[GGA-PBEsol] Co3NiSi4 [R3]: volume = 10.7 Å^3/atom
[AM05] sulfur [P3221] (remark: doubtful: it relaxed to a cell whose proportions differ from the given one's by over 8%): lowest optical phonon frequency at Γ (imaginary shown as negative) = 73.28 cm^-1
[PBE+D3] C2Li3NaO6 [C2/m], 8 GPa: conduction-band effective mass = 1.91 mₑ
[GGA-PBE] CaCo2Li9 [P6/mmm]: D(E) averaged from about 0.4 eV below to about 0.4 eV above EF = 0.706 states/eV per atom, spin polarization near the Fermi level = -38.33 %, maximum spin magnetic moment on a single atom = 1.332 μB
[PBE+D3] Ge3N2O3 [Cmc21]: calculated minimum direct band gap = 1.367 eV
[GLLB-SC] SSe2Zn3 [Cmc21]: calculated minimum direct band gap = 2.776 eV
[GGA-PBE] ferric oxide [R-3c], (10-10) in-plane biaxial strain of +1.5%: D(E) averaged from about 0.2 eV below to about 0.2 eV above EF = 0.687 states/eV per atom, spin polarization near the Fermi level = -97.76 %, maximum spin magnetic moment on a single atom = 0.867 μB [lab value: unstrained Fe2O3 (α, corundum, R-3c): ordered moment = 5 μB (for Fe)]
[PBE+U] AgCrCs2F6 [P-3m1]: total magnetic moment per atom = 0.30 μ_B/atom
[r²SCAN] MgO4Zn3 [I-42m]: ΔEf = -1.97 eV/atom
[PET-OMat-S (machine-learned potential)] MoS2Se2Ta [P-6m2] (remark: doubtful: it includes the strain energy of another functional's geometry): ΔEf = -0.85 eV/atom
[DFT-LDA] HfN8Ti7 [P2/m], (100) in-plane biaxial strain of -0.5%: volume = 9.4 Å^3/atom
[GGA-PBEsol] Bi2GeTe4 [I-4m2]: a = 6.126 Å, lattice parameter c = 12.03 Å, ρ_calc = 7.362 g/cm^3, average nearest-neighbor distance = 2.997 Å [lab value: Bi2GeTe4 (hexagonal, R-3m): density = 7.54 g/cm³]
[GGA-PBEsol] AuC2N2Na [R-3]: conduction-band effective mass = 0.20 mₑ
[PBE+D3(BJ)] SSeZr [P3m1]: a = 3.685 Å, lattice parameter c = 5.887 Å, ρ_calc = 4.850 g/cm^3, average nearest-neighbor distance = 2.598 Å
[SevenNet-0 (machine-learned potential)] lithium oxychloride [Pm-3m] (remark: without LO-TO splitting): ω_max(Γ) = 529 cm^-1
[MACE-MPA-0 (machine-learned potential)] SiGe [Pmma], -1.2% biaxial strain in the (100) plane (remark: without LO-TO splitting): ω_max(Γ) = 424 cm^-1 [lab value: Si0.5Ge0.5 (diamond-type random alloy, Fd-3m): highest zone-centre phonon = 490 cm⁻¹ (film, 300 K, Raman scattering)]